First-principles data

Measurements on SnSe2 (P-3m1) find a band gap of 1.0 eV (CdI2 type (C6), indirect). Calculations on CdI2-type SnSe2 with LDA (VWN) yield a computed electronic band gap of 0.24 eV.

Calculations on MgZn3O4 in Amm2 (-1.2% uniaxial strain along [010]) with r2SCAN+D3(BJ) yield a cell volume per atom of 11.7 Å3/atom.

Experimentally, unstrained AlAs (F-43m) has a volume of 22.67 Å³/atom (diffraction). Calculations on cubic AlAs ((001) in-plane biaxial strain of -4.5%) with DFT (PBE) yield a cell volume per atom of 22.4 Å3/atom.

Calculations on tetragonal perovskite NbSrO3 in I4/mcm, no. 140 (pressurized to 5 GPa) with DFT (PBE) yield an electronic density of states near the Fermi level (within about 0.2 eV) of 0.255 states/eV per atom and an enthalpy difference with respect to the Pm-3m structure of -7.57 meV/atom.

Calculations on NiAs-type SnCu in P63/mmc (+0.75% uniaxial strain along [0001]) with DFT (PBE) yield an electronic density of states near the Fermi level (within about 0.2 eV) of 0.336 states/eV per atom, an average band velocity magnitude at E_F of 11.01 10⁵ m/s and an applied uniaxial stress (σ > 0 for tension) of 0.947 GPa.

With HSE06@PBE, we obtain for HfSnO4 in Cmmm (+4.5% shear strain between [010] and [001]) a computed electronic band gap of 4.17 eV.

When unstrained ZrO2 (tetragonal, P42/nmc) is measured, the band gap is 5.8 eV. With DFT (PBE), we obtain for tetragonal ZrO2 (with the lattice vectors of SnO2) a computed electronic band gap of 4.19 eV.

Calculations on monoclinic ordered Sn0.5Si0.5O2 in P21, no. 4 ((010) in-plane biaxial strain of -0.5%) with GLLB-SC (remark: doubtful: the k-points may have missed a band edge, or a crossing of bands) yield a computed electronic band gap of 5.13 eV.